At the r2SCAN meta-GGA level, LiIn3As2Te2 (space group P-4m2) (remark: without LO-TO splitting) shows a maximum zone-center phonon frequency (no LO-TO splitting) of 331 1/cm.

At the PET-OMat-S (machine-learned potential) level, BaY$_{3}$Pd (space group Pm$\bar{3}$m, cubic) (remark: without LO-TO splitting) shows a maximum zone-center phonon frequency (no LO-TO splitting) of 188 1/cm.

According to HSE06 hybrid DFT, RbYS$_{2}$ (space group P6$_{3}$/mmc, hexagonal) (biaxial ε$_{∥}$ = +1.5%, (10$\bar{1}$0) plane) (remark: without LO-TO splitting) has a maximum zone-center phonon frequency (no LO-TO splitting) of 311 1/cm.

At the HISS level, Zr$_{3}$Te$_{2}$Se (space group R32, rhombohedral) shows a volume per atom of 22 Å³ per atom.

According to OFR2, WNiP (space group P-62m) (remark: doubtful: it includes the strain energy of another functional's geometry) has an enthalpy of formation of -0.3 eV per atom.

At the HSE06 hybrid DFT level, Sr$_{2}$PdPtGe$_{6}$ (space group Amm2, orthorhombic) shows an enthalpy of formation of -0.6 eV per atom.

According to r2SCAN meta-GGA, chalcopyrite AgInSe2 (space group I-42d) (+1.5% biaxial strain in the (110) plane) has a strain energy E$_{s}$ of 2.808 meV per atom and an avg. in-plane stress (+ = tension) of 1.072 GPa.

According to DFT (PBEsol), InAl$_{5}$P$_{6}$ (space group C222, orthorhombic) has a direction-averaged n(0) of 2.953.

Experimentally, CuAl2 (CuAl2 type, I4/mcm) has a band gap of 0 eV (a metal, no gap). At the r2SCAN meta-GGA level, CuAl$_{2}$ (space group P2/m, monoclinic) shows a theoretical electronic band gap of 0.0 eV.

According to DFT (PBEsol), RbKBaSrI$_{6}$ (space group R3, rhombohedral) has an enthalpy of formation of -1.8 eV per atom.

According to LDA+U, CoPSe (space group P2$_{1}$3, cubic) has a volume per atom of 14 Å³ per atom.

At the HSE06 hybrid DFT level, Zn$_{2}$AlBiO$_{6}$ (space group R3, rhombohedral) (biaxial ε$_{∥}$ = -1%, (11$\bar{2}$0) plane) shows a theoretical E$_{g}$^dir of 2.612 eV.

According to mBJ, InAsO$_{4}$ (space group I4$_{1}$/a, tetragonal) has a CBM effective mass of 0.32 m_0.

According to MACE-MPA-0 (machine-learned potential), ordered PdGe$_{0.5}$Si$_{0.5}$ (space group Pmc2$_{1}$, orthorhombic) has an enthalpy of formation of -0.5 eV per atom.

According to HSE06+BSE, AuAlS2 (space group R-3m) has a n(589 nm) with excitonic effects of 3.057.

At the DFT (PBEsol) level, HfTi5N6 (space group P4/mmm) shows a ρ$_{ph}$(300 K) in the ab plane of 16.35 μΩ·cm, a ρ$_{c}$ (phonon-limited, 300 K) of 46.34 μΩ·cm, an electron-phonon coupling constant λ of 0.685 and a 300 K electron mean free path of 3.886 nm.

At the GW (G0W0@HSE06) level, CaAg2GeS4 (space group I222) shows a theoretical E$_{g}$^dir of 2.000 eV.

As measured, unstrained VSi2 (P6422) has a volume of 12.82 Å³/atom (diffraction). At the DFT (PBEsol) level, C40 VSi$_{2}$ (-2.4% [11$\bar{2}$0] uniaxial strain) shows a volume per atom of 12 Å³ per atom.

When YScO3 (amorphous) is measured, the band gap is 6.0 eV (film). According to HSE06 hybrid DFT, YScO3 (space group R3c) has a theoretical electronic band gap of 6.3 eV.

In the lab, Ba3V2O8 (R-3m) at ambient pressure shows a band gap of 3.57 eV (powder, UV-vis diffuse reflectance). At the r2SCAN meta-GGA level, Ba3V2O8 (space group R-3m) (at 4 GPa) shows a theoretical electronic band gap of 4.3 eV.

According to PET-MAD-S 1.6 (machine-learned potential), ordered In$_{0.25}$Al$_{0.75}$Sb (space group R3m, rhombohedral) (remark: without LO-TO splitting) has a maximum zone-center phonon frequency (no LO-TO splitting) of 320 1/cm.

At the r2SCAN meta-GGA level, NaLi3Sr2S4 (space group Cm) shows an average bond length from Li to its 4 closest atoms of 2.570 Å.

At the HSE06 hybrid DFT level, LaIr$_{2}$B$_{2}$N (space group I4/mmm, tetragonal) (+1.6% [001] uniaxial strain) shows a theoretical electronic band gap of 0.0 eV.

According to r²SCAN+D3(BJ)-ATM, B$_{6}$Sb$_{5}$P (space group P31m, trigonal) ([11$\bar{2}$0]–[0001] shear strain: +4.5%) (remark: without LO-TO splitting) has a maximum zone-center phonon frequency (no LO-TO splitting) of 704 1/cm.